DFT results

Calculations on hexagonal Pd2Ge in P-62m (+1% biaxial strain in the (0001) plane) with r²SCAN yield a lowest zone-centre optic mode frequency (negative when imaginary) of 53.59 cm^-1.
With r²SCAN, we obtain for Cu2MgGeS2Te2 in Fmm2 a heat of formation of -0.49 eV/atom.
When unstrained GaSe (P63/mmc) is measured, the band gap is 2.0 eV. Calculations on beta-GaSe in P63/mmc (+2% biaxial strain in the (10-10) plane, other dimensions held) with HSE06+D3 yield a calculated band gap E_g of 1.84 eV.
Calculations on AlVO4 (aluminum vanadate) in F-43m with PET-MAD-S 1.6 (machine-learned potential) yield a lowest zone-centre optic mode frequency (negative when imaginary) of -46.49 cm^-1.
Calculations on Ca3Cd6BiSb2 in C2/m with PET-OMat-S (machine-learned potential) yield a bulk modulus B_0 of 39 GPa.
Calculations on Ta3Li2 in I4/mmm with HISS (remark: without LO-TO splitting) yield a highest-frequency Γ mode without LO–TO splitting of 416 cm^-1.
Calculations on Au2CdGeTe4 in I-42m with HSE12s yield an average volume per atom of 31.6 Å³ per atom.
With vdW-DF2, we obtain for PbAg2Se2 in P-3m1 an electron effective mass of 0.14 m_0.